Crystal & Symmetry & Case & Functional & Calculated band gap [eV] & experiment \\
\hline
Cd$_3$CaO$_4$ & Cmmm, no. 65 & (001) plane strained biaxially by +1% & B1WC & 1.3 & - \\
Mg4S2SeTe & P3m1 & -1% biaxial strain in the (0001) plane & DFT-PBEsol & 1.3 & - \\
chalcopyrite AgGaS2 & I-42d & +2% uniaxial strain along [100] & hybrid DFT (HSE06) & 2.3 & unstrained AgGaS2 (chalcopyrite, I-42d): band gap = 2.7 eV (298 K) \\
Co$_6$GaAl$_5$ & Cmmm, no. 65 & (001) plane strained biaxially by +0.5% & HISS & 0.0 & - \\
ScFeGe & I4/mmm & spins ferromagnetic & SOGGA11 & 0.0 & - \\
TlSbF$_8$ & Amm2, no. 38 & - & GW (G0W0@r2SCAN) & 3.5 & - \\
α-tin monosulfide & Pnma, no. 62 & (001) plane strained biaxially by +0.8% & DFT (LDA) & 1.0 & unstrained SnS (alpha-SnS, orthorhombic Pnma): band gap = 1.05 eV \\
Zr$_2$S$_3$Se & Fmm2, no. 42 & external pressure of 12 GPa & DFT (r2SCAN) & 0.0 & - \\